{"formula": "hexagonal W2N", "sg": "P63/mmc", "xc": "rMS-RPBEl", "density of states N(E) averaged over approximately E_F ± 0.4 eV [states/eV per atom]": 0.536}
{"formula": "Cd4HgS4Te", "sg": "Imm2", "xc": "r2SCAN meta-GGA", "heat of formation [eV/atom]": -0.6}
{"formula": "rhombohedral PbCdSe2", "sg": "R3m", "xc": "SCAN+rVV10", "calculated largest spacing between adjacent energy levels near the Fermi level [eV]": 1.248, "calculated E_LUMO − E_HOMO [eV]": 1.248}
{"formula": "Ba2PN3", "sg": "P-1", "case": "Sr substituting for Ba (11-fold site), 1 in 12", "xc": "HSE06 hybrid DFT", "calculated largest spacing between adjacent energy levels near the Fermi level [eV]": 2.894, "calculated E_LUMO − E_HOMO [eV]": 2.894}
{"formula": "rhombohedral BiFeO3", "sg": "R3c", "xc": "r²SCAN+rVV10", "maximum local spin moment [μ_B]": 3.874, "measured": "ordered moment = 3.7 μB (perovskite, for Fe, neutron diffraction)"}
{"formula": "karrooite (MgTi2O5)", "sg": "Cmcm", "xc": "r²SCAN-L", "remark": "doubtful: it includes the strain energy of another functional's geometry", "heat of formation [eV/atom]": -3.2, "measured": "formation enthalpy = -3.251 eV/atom (298 K, NIST-JANAF thermochemical tables)"}
{"formula": "Ba2CdPoO6", "sg": "Fm-3m", "case": "As substituting for Po, 1 in 4", "xc": "r2SCAN meta-GGA", "net spin magnetisation per cell [μ_B]": 1, "maximum local spin moment [μ_B]": 0.155}
{"formula": "La6GaSb2", "sg": "P-62m", "case": "(10-10) surface, 22.1 Å film", "xc": "HSE06 hybrid DFT", "calculated band-gap energy [eV]": 0.0}
{"formula": "hexagonal La3RhAl3Ge2", "sg": "P-62m", "case": "(10-10) facet, film thickness 12.5 Å", "xc": "HSE06 hybrid DFT", "work function Φ [eV]": 2.6}
{"formula": "ZnSiO3", "sg": "Pnma", "case": "(100) surface, 9.8 Å film", "xc": "r2SCAN meta-GGA", "VBM depth below vacuum [eV]": 6.6}
{"formula": "Ba2PbSrO4", "sg": "Cmmm", "xc": "DFT (PBEsol)", "V/N [Å^3/atom]": 19}
{"formula": "Fe3PdPtNi2", "sg": "P-1", "xc": "HSE06 hybrid DFT", "remark": "doubtful: the cells may be in different spin or electronic states, so their differences needn't come from the stated change", "net magnetic moment μ [Bohr magnetons per atom]": 1.7}
{"formula": "orthorhombic CaCuBi", "sg": "Pnma", "xc": "r2SCAN meta-GGA", "remark": "doubtful: it relaxed to a cell whose proportions differ from the given one's by over 8%; without LO-TO splitting", "highest optical phonon frequency at Γ [cm⁻¹]": 207}
{"formula": "rhombohedral ordered AlAs0.4Sb0.6", "sg": "R3m", "case": "neutral arsenic-on-antimony antisite defect (site 2 of 3), 40 atoms per supercell, pure elements as reference", "xc": "SevenNet-0 (machine-learned potential)", "defect formation energy [eV]": -0.6}
{"formula": "trigonal Zr2S", "sg": "P-3m1", "xc": "r²SCAN-L", "density of states N(E) averaged over approximately E_F ± 0.4 eV [states/eV per atom]": 0.475}
{"formula": "monoclinic In3Ga3As4Sb2", "sg": "Pm", "case": "selenium substitutional on arsenic (site 4 of 4), 1 out of 8", "xc": "DFT-LDA", "remark": "doubtful", "substitutional energy [eV]": -0.1}
{"formula": "orthorhombic BaZnO2", "sg": "Pna21", "case": "(010) facet, film thickness 3.7 Å", "xc": "HSE06 hybrid DFT", "calculated band-gap energy [eV]": 3.4}
{"formula": "Heusler FeCo2Ge", "sg": "Fm-3m", "case": "silver substitutional on iron, 1 out of 8", "xc": "r2SCAN meta-GGA", "length of lattice vector a [Å]": 5.714, "mean dopant-site bond length (CN = 8) [Å]": 2.581, "ΔV/V (per-atom volumes) [%]": 0.566}
{"formula": "tetragonal Ti2Ru3Ga", "sg": "P4/mmm", "case": "neutral missing gallium atom, calculated in a cell of 24 atoms", "xc": "DFT (PBEsol)", "density of states N(E) averaged over approximately E_F ± 0.4 eV [states/eV per atom]": 0.638}
{"formula": "monoclinic V8AlGe2", "sg": "C2/m", "case": "(001) facet, film thickness 16.8 Å", "xc": "HSE06 hybrid DFT", "density of states N(E) averaged over approximately E_F ± 0.2 eV [states/eV per atom]": 0.495}
{"formula": "Ba6CaMg", "sg": "I4/mmm", "case": "(100) surface, 9.5 Å film", "xc": "DFT (PBEsol)", "mean nearest-neighbor separation [Å]": 3.844, "film thickness (nucleus to nucleus) [Å]": 6.668, "minimum nearest-neighbour distance [Å]": 3.540}
{"formula": "cubic Ta2MnFe", "sg": "Fm-3m", "xc": "DFT (PBEsol)", "remark": "without LO-TO splitting", "highest optical phonon frequency at Γ [cm⁻¹]": 259}
{"formula": "trigonal ordered Ga0.5Al0.5As", "sg": "P3m1", "case": "lead substitutional on gallium (site 1 of 3), 1 out of 12", "xc": "DFT (PBEsol)", "remark": "doubtful: the moment doesn't fit the electron count, so bands are partly filled on this k-mesh", "net spin magnetisation per cell [μ_B]": 0.504, "maximum local spin moment [μ_B]": 0.041}
{"formula": "Ta3Mo3C4N2", "sg": "P2", "xc": "HSE06 hybrid DFT", "calculated band-gap energy [eV]": 0.0}